First-principles data

Task: estimate the DFT (PBE) result for B2 MgRh.
Answer: V/N 15 Å³ per atom
As measured, it has a volume of 14.88 Å³/atom (diffraction).

Task: estimate the PET-OMAD-S (machine-learned potential) result for rock-salt zirconium(III) nitride.
Answer: V/N 12 Å³ per atom
In the lab, ZrN (Fm-3m) shows a volume of 11.99 Å³/atom (diffraction).